1. gallium monotelluride (GaTe) (R3m), nanosheet, 2 monolayers: rev-vdW-DF2 (remark: doubtful) ionization energy 5.11 eV [measured: GaTe (C2/m): ionisation energy 4.95 eV]
2. BaBiO2Cl(100) surface (Cmcm), t_film = 11.6 Å: PBE ionization energy 5.86 eV
3. HSnPO3 (Cc), sheet, 1 layer: LDA ionization energy 6.18 eV
4. SnSi2Ge3(010) surface (Imm2), H-capped slab of thickness 18.2 Å: PBE ionization energy 3.89 eV
5. beta-Sn3N4 (P63/m), (0001) surface, 3.4 Å film: PBE ionization energy 5.95 eV [measured: Sn3N4 (Fd-3m): ionisation energy 5.9 eV (film)]
6. MgO (Fm-3m), (001) surface, 8.4 Å film: HSE06@PBE ionization energy 6.50 eV [measured: MgO (Fm-3m): ionisation energy 9.1 eV (UPS)]
7. Ga6Te3SeS2, sheet: r2SCAN+rVV10 (remark: doubtful) ionization energy 5.19 eV
8. alpha-tin(II) oxide (P4/nmm), nanosheet, 5 monolayers: r2SCAN+rVV10 ionization energy 4.37 eV [measured: SnO (P4/nmm): ionisation energy 4.65 eV (film, p-type, measured in air, photoelectron spectroscopy in air)]
9. ordered Hf0.5Zr0.5S1.5Se0.5 (Pm), nanosheet, 2 monolayers: PBE+D3(BJ) ionization energy 5.98 eV
10. NbVO5(010) surface (Cm), t_film = 5.6 Å: LDA ionization energy 7.49 eV
11. ordered Ga0.5Al0.5As0.5Sb0.5(11-20) surface (R3m), t_film = 8.3 Å: PBE ionization energy 4.89 eV
12. cubic indium mononitride(110) surface, t_film = 5.4 Å: PBE ionization energy 5.14 eV
13. Pb4GeSeTe4 (R3m), (11-20) surface, 6.6 Å film: PBE ionization energy 4.55 eV
14. chalcopyrite CuAlS2 (I-42d), (110) surface, 3.8 Å film: PBE ionization energy 5.91 eV
15. SnSi5C2 (Cm), (010) surface, 3.6 Å film: r2SCAN ionization energy 5.19 eV
16. Ga2NAs(11-20) surface (P3m1), t_film = 5.4 Å: PBEsol ionization energy 5.07 eV